{"formula": "Co3Pt2Ni3", "sg": "P-4m2", "xc": "LDA", "net spin moment [μB per atom]": 0.9}
{"formula": "orthorhombic Na₂YMnF₇", "sg": "Imma", "xc": "PBE+U", "volume [Å³ per atom]": 16}
{"formula": "2H-SnS₂", "case": "+1% biaxial strain in (0001), no Poisson relaxation", "xc": "LDA", "remark": "without LO-TO splitting", "maximum zone-center phonon frequency (no LO-TO splitting) [cm^-1]": 330, "measured": "unstrained SnS2 (P-3m1): highest zone-centre phonon = 339 cm⁻¹ (single crystal, room-temperature far-infrared reflectivity)"}
{"formula": "double perovskite Ca₂TiSiO₆", "case": "+2.4% uniaxial strain parallel to [001]", "xc": "rigid-ion Morse (force field)", "strain energy [meV/atom]": 2.775, "uniaxial stress σ (positive in tension) [GPa]": 3.490}
{"formula": "V2O5", "case": "sheet, -1.5% uniaxial strain along a shortest lattice vector", "xc": "r2SCAN", "electron affinity [eV]": 6.6}
{"formula": "K4Cl3Br", "sg": "R-3m", "case": "+2% biaxial strain in the (0001) plane", "xc": "PET-MAD-S 1.6 (machine-learned potential)", "strain energy [meV/atom]": 2.171, "mean in-plane stress (negative in compression) [GPa]": 0.526}
{"formula": "tetragonal ordered In₀.₅Al₀.₅HfO₃", "sg": "P4/mmm", "case": "keeping the LiAlHf₂O₆ lattice", "xc": "SCAN", "theoretical VBM–CBM gap [eV]": 0.0}
{"formula": "rutile VO2", "sg": "P42/mnm", "case": "spins ferromagnetic", "xc": "WC", "volume [Å³ per atom]": 10, "measured": "VO2 (P42/mnm): volume = 9.77 Å³/atom (diffraction)"}